DFT results

At the PBE0 level, SnS$_{2}$ (#43) shows a theoretical band gap of 3.6 eV. In experiments on SnS2 (CdI2 type, P-3m1), the band gap is 2.21 eV (single crystal, 300 K, indirect, allowed transitions, optical absorption).

According to DFT (LDA), a two-dimensional crystal of BN (#187) (2L) has a theoretical band gap of 4.3 eV. In experiments on BN (P-6m2), the optical gap is 5.83 eV (film, 1 layer, UV-vis absorption).

At the DFT-PBE level, the (11-20) surface of TaSiC2 (R3m) (6.4 Å film) shows a theoretical band gap of 0.2 eV.

According to HSE06@PBE, sanmartinite (ZnWO$_{4}$) has a theoretical band gap of 4.8 eV.

At the AM05 level, ordered Si$_{0.5}$Ge$_{0.5}$(001) surface (#12) (13.4 Å thick hydrogen-passivated film) shows a theoretical band gap of 1.0 eV. As measured, Si0.5Ge0.5 (alloy, amorphous) has an optical gap of 1.43 eV (film, hydrogenated a-Si,Ge:H, about 50 at.% Ge, magnetron sputtered, Tauc plot).

At the HSE06@PBE level, WO3 (P4/nmm) shows a theoretical band gap of 2.2 eV. When WO3 (γ, monoclinic I) is measured, the band gap is 2.6 eV (298 K).

According to HSE06@PBE, the (11-20) surface of MgZnO2 (P3m1) (8.2 Å film) has a theoretical band gap of 3.9 eV. In the lab, MgZnO2 (alloy, P63mc) shows a band gap of 4.5 eV (film).

At the HSEsol level, Al$_{3}$As$_{2}$Sb(010) surface (#44) (18.6-Å-thick slab) shows a theoretical band gap of 1.1 eV.

At the DFT (r2SCAN) level, Co2Si-type Ni$_{2}$Ge shows a theoretical band gap of 0.0 eV.

According to hybrid DFT (HSE06), a two-dimensional crystal of GeSb$_{2}$Te$_{4}$ (#160) (2L) (remark: doubtful: the gap is so narrow that the bands may be crossed or inverted) has a theoretical band gap of 0.1 eV.

At the BLYP level, rock-salt ScS(110) surface (#225) (3.6-Å-thick slab) shows a theoretical band gap of 0.0 eV. As measured, bulk ScS (Fm-3m) has a band gap of 0 eV (metallic, no gap).

At the DFT (r2SCAN) level, TiRuTe (F-43m) shows a theoretical band gap of 1.0 eV.

At the hybrid DFT (HSE06) level, alpha-TeO$_{2}$(001) surface (5.6-Å-thick slab) shows a theoretical band gap of 2.2 eV. When TeO2 (P41212) is measured, the optical gap is 3.69 eV (from a Tauc plot for an indirect gap, at room temperature, by diffuse reflectance, on a powder).

At the optB86b-vdW level, a (11-20) surface slab of NbN (approx. thickness 7 Å, Ta instead of the outermost Nb) shows a theoretical band gap of 0.0 eV.

At the DFT (r2SCAN) level, ThSb(001) surface (#225) (15.7-Å-thick slab) shows a theoretical band gap of 0.0 eV.

At the hybrid DFT (HSE06) level, InGa2Al3P2N4 (Cm) shows a theoretical band gap of 0.7 eV.